DFT results

alpha-cristobalite-like CO2 (P41212) by DFT-LDA => calculated density 3.353 g/cm³, ⟨d_NN⟩ 1.362 Å, lattice parameter a 3.978 Å, length of lattice vector c 5.509 Å, average nearest-neighbor distance at the 4-coordinate C site 1.381 Å; vs measured: CO2 (solid, Pa-3): density 1.565 g/cm³ (193 K)
BaNa2NBr (P4/mmm) by GGA-PBEsol => calculated density 3.732 g/cm³, ⟨d_NN⟩ 2.651 Å, lattice parameter a 4.785 Å, length of lattice vector c 5.388 Å, average nearest-neighbor distance at the 12-coordinate Br site 3.530 Å
GeSc4Te7 (P-3m1) by rVV10 => calculated density 5.230 g/cm³, ⟨d_NN⟩ 2.920 Å, lattice parameter a 4.190 Å, length of lattice vector c 23.92 Å, average nearest-neighbor distance at the 6-coordinate Sc site 2.976 Å
ordered Ba0.5Sr0.5ZrO3 (P4/mmm) by GGA-PBEsol => calculated density 5.796 g/cm³, ⟨d_NN⟩ 2.252 Å
Zr2VN3 (P-6m2) by GGA-PBE => calculated density 6.815 g/cm³, ⟨d_NN⟩ 2.218 Å, lattice parameter a 3.015 Å, length of lattice vector c 8.522 Å, average nearest-neighbor distance at the 6-coordinate Zr site 2.298 Å
MnPtAgGe (F-43m) by GGA-PBEsol => calculated density 11.70 g/cm³, ⟨d_NN⟩ 2.707 Å, lattice parameter a 6.253 Å, average nearest-neighbor distance at the 8-coordinate Pt site 2.707 Å
ordered Mg1.5Cd1.5As2 (P-42m) by GGA-PBEsol => calculated density 4.850 g/cm³, ⟨d_NN⟩ 2.685 Å, lattice parameter a 6.275 Å, length of lattice vector c 6.172 Å, average nearest-neighbor distance at the 6-coordinate As site 2.703 Å
ZrAg2PbTe4 (Cmm2) by GGA-PBE => calculated density 5.746 g/cm³, ⟨d_NN⟩ 2.839 Å, lattice parameter a 9.039 Å, cell parameter along the b axis 9.862 Å, length of lattice vector c 6.643 Å, average nearest-neighbor distance at the 10-coordinate Pb site 3.514 Å
cubic Laves phase Zn2Mg by GGA-PBEsol => calculated density 5.406 g/cm³, ⟨d_NN⟩ 2.711 Å, lattice parameter a 7.250 Å, average nearest-neighbor distance at the 16-coordinate Mg site 3.039 Å; vs measured: Zn2Mg (η', distorted Ni2In (B8_2) type, P21/m): density 4.34 g/cm³ (density from lattice constants, precipitate in Al-Zn-Mg alloy, electron diffraction)
BiAlSn2O6 (Fm-3m) by r²SCAN => calculated density 7.506 g/cm³, ⟨d_NN⟩ 2.102 Å, lattice parameter a 7.957 Å, average nearest-neighbor distance at the 12-coordinate Sn site 2.815 Å
rock-salt GeC by GGA-PBEsol => calculated density 6.858 g/cm³, ⟨d_NN⟩ 2.172 Å, lattice parameter a 4.344 Å, average nearest-neighbor distance at the 6-coordinate Ge site 2.172 Å
LiSbO2 (C2/c) by GGA-PBEsol => calculated density 4.414 g/cm³, ⟨d_NN⟩ 1.983 Å, lattice parameter a 6.996 Å, cell parameter along the b axis 8.611 Å, length of lattice vector c 5.279 Å, β (conventional cell) 130.5 °
AlGaInP3 (C2221) by GGA-PBEsol => calculated density 3.851 g/cm³, ⟨d_NN⟩ 2.397 Å, lattice parameter a 5.584 Å, cell parameter along the b axis 16.84 Å, length of lattice vector c 5.586 Å
orthorhombic ZnGeN2 (Pna21) by GGA-PBE => calculated density 5.875 g/cm³, ⟨d_NN⟩ 1.920 Å, lattice parameter a 5.510 Å, cell parameter along the b axis 6.492 Å, length of lattice vector c 5.248 Å, average nearest-neighbor distance at the 4-coordinate Ge site 1.884 Å; vs measured: a = 5.467, b = 6.446, c = 5.191 Å (powder XRD, on the paper's own axes)
ordered Mg0.5Zn0.5Sc2O4 (F-43m) by GGA-PBEsol => calculated density 4.000 g/cm³, ⟨d_NN⟩ 2.042 Å, lattice parameter a 8.707 Å, average nearest-neighbor distance at the 6-coordinate Sc site 2.101 Å
PbVCSn (P3m1) by GGA-PBE => calculated density 7.637 g/cm³, ⟨d_NN⟩ 2.239 Å, lattice parameter a 3.508 Å, length of lattice vector c 7.932 Å
Pd2RuMn (Pmmm) by GGA-PBE (remark: not the ground state) => calculated density 10.49 g/cm³, ⟨d_NN⟩ 2.708 Å, lattice parameter a 2.759 Å, cell parameter along the b axis 3.890 Å, length of lattice vector c 5.444 Å, average nearest-neighbor distance at the 12-coordinate Ru site 2.739 Å
AuMg6Sb (Amm2) by r²SCAN => calculated density 4.415 g/cm³, ⟨d_NN⟩ 2.859 Å, lattice parameter a 4.982 Å, cell parameter along the b axis 6.118 Å, length of lattice vector c 11.46 Å, average nearest-neighbor distance at the 8-coordinate Au site 2.892 Å
zinc-blende HfN, pressurized to 5 GPa by GGA-PBEsol => calculated density 11.39 g/cm³, ⟨d_NN⟩ 2.089 Å, shortest distance between hafnium and a neighbouring atom 2.089 Å; vs measured: HfN (cubic, Fm-3m) at ambient pressure: density 13.8 g/cm³ (298 K)
AgAuSn (I4mm) by GGA-PBEsol => calculated density 12.17 g/cm³, ⟨d_NN⟩ 2.825 Å, lattice parameter a 3.674 Å, length of lattice vector c 8.563 Å, average nearest-neighbor distance at the 12-coordinate Au site 3.060 Å
cubic CsGeBr3 by r²SCAN => calculated density 4.357 g/cm³, ⟨d_NN⟩ 2.997 Å, lattice parameter a 5.536 Å, average nearest-neighbor distance at the 6-coordinate Ge site 2.768 Å
AgAuCuIn (P3m1) by GGA-PBEsol => calculated density 11.89 g/cm³, ⟨d_NN⟩ 2.739 Å, lattice parameter a 2.953 Å, length of lattice vector c 8.937 Å, average nearest-neighbor distance at the 12-coordinate In site 2.899 Å
GaFe2Si (P-6m2) by GGA-PBEsol => calculated density 6.515 g/cm³, ⟨d_NN⟩ 2.381 Å, lattice parameter a 4.897 Å, length of lattice vector c 7.713 Å, average nearest-neighbor distance at the 6-coordinate Ga site 2.443 Å
W3GeSn5 (Fmm2) by GGA-PBE => calculated density 11.67 g/cm³, ⟨d_NN⟩ 2.838 Å, lattice parameter a 5.045 Å, cell parameter along the b axis 15.14 Å, length of lattice vector c 9.077 Å, average nearest-neighbor distance at the 10-coordinate Sn site 2.973 Å
CsMgF3 (Pm-3m), +0.8% biaxial strain in the (001) plane by GGA-PBEsol => calculated density 4.851 g/cm³, ⟨d_NN⟩ 2.261 Å, shortest Cs–X distance (X in the first shell) 2.952 Å, longest center-to-vertex distance in the Cs coordination polyhedron 2.975 Å, ε_⊥ (normal to the (001) plane) -0.732 %
PbCaC2O6 (R-3) by GGA-PBEsol => calculated density 4.577 g/cm³, ⟨d_NN⟩ 1.525 Å, lattice parameter a 5.147 Å, length of lattice vector c 17.43 Å, average nearest-neighbor distance at the 6-coordinate Pb site 2.568 Å
Au2NbZr (Amm2) by r²SCAN => calculated density 12.93 g/cm³, ⟨d_NN⟩ 2.851 Å, lattice parameter a 4.605 Å, cell parameter along the b axis 2.877 Å, length of lattice vector c 11.21 Å, average nearest-neighbor distance at the 11-coordinate Au site 2.907 Å
PtRb2H6 (Fm-3m) by GGA-PBEsol => calculated density 4.138 g/cm³, ⟨d_NN⟩ 1.949 Å, lattice parameter a 8.421 Å, average nearest-neighbor distance at the 12-coordinate Rb site 3.013 Å
Ta2Nb3C5 (R-3m) by GGA-PBE => calculated density 10.35 g/cm³, ⟨d_NN⟩ 2.233 Å, lattice parameter a 3.167 Å, length of lattice vector c 38.81 Å, average nearest-neighbor distance at the 6-coordinate C site 2.240 Å
ordered Sn0.125Ge0.625Si0.25 (P3m1), 30% unlike-species pairs, P3m1 ordering by r²SCAN => calculated density 4.768 g/cm³, ⟨d_NN⟩ 2.444 Å, lattice parameter a 4.033 Å, length of lattice vector c 26.60 Å
CoPtFeMn (P4mm) by GGA-PBEsol (remark: doubtful) => calculated density 12.22 g/cm³, ⟨d_NN⟩ 2.481 Å, lattice parameter a 2.736 Å, length of lattice vector c 6.622 Å, average nearest-neighbor distance at the 14-coordinate Co site 2.647 Å
Ga3InP4 (P3m1) by GGA-PBEsol => calculated density 4.350 g/cm³, ⟨d_NN⟩ 2.378 Å, lattice parameter a 3.907 Å, length of lattice vector c 12.93 Å, average nearest-neighbor distance at the 4-coordinate P site 2.405 Å